Computed values

* CrTi2VC4 (No. 12), +0.8% equibiaxial strain in (100): GFN1-xTB (tight binding) volume 8.7 A^3/atom
* InGaAlP3 (No. 44), +2% equibiaxial strain in (001): GFN1-xTB (tight binding) volume 23.5 A^3/atom
* LiNbO3 (No. 14), under uniaxial strain of -3% in the [010] direction: PET-MAD-S 1.6 (machine-learned potential) volume 11.9 A^3/atom; vs measured: unstrained LiNbO3 (R3c): volume 10.62 Å³/atom (293 K, diffraction)
* TiTaGe4 (No. 22), +1% equibiaxial strain in (100): PBE volume 16.5 A^3/atom
* alpha-AgF2, under uniaxial strain of -2% in the [100] direction: rev-vdW-DF2 volume 14.0 A^3/atom; vs measured: unstrained AgF2 (Pbca): volume 13.59 Å³/atom (diffraction)
* C16 Zr2Ni (I4/mcm), +1.5% biaxial strain in the (100) plane: EAM (force field) volume 17.9 A^3/atom; vs measured: unstrained Zr2Ni (I4/mcm): volume 18.47 Å³/atom (diffraction)
* YBCO (YBa2Cu3O7): r²SCAN volume 13.2 A^3/atom; vs measured: volume 13.24 Å³/atom (diffraction)
* omega-Zr: PET-OMat-S (machine-learned potential) volume 23.2 A^3/atom; vs measured: Zr (Im-3m): volume 23.72 Å³/atom (diffraction)
* Si2GeC (P-4m2), +1.6% uniaxial strain along [110]: PET-OMat-S (machine-learned potential) volume 15.4 A^3/atom
* Zn4SbB3O10 (No. 8), under uniaxial strain of +1% in the [100] direction: PBE volume 12.0 A^3/atom
* Ga3AsSb2 (No. 156): PET-OMAD-S (machine-learned potential) volume 26.6 A^3/atom
* AlB3P4 (No. 44), P = 2 GPa: PBE+D3(BJ) volume 15.8 A^3/atom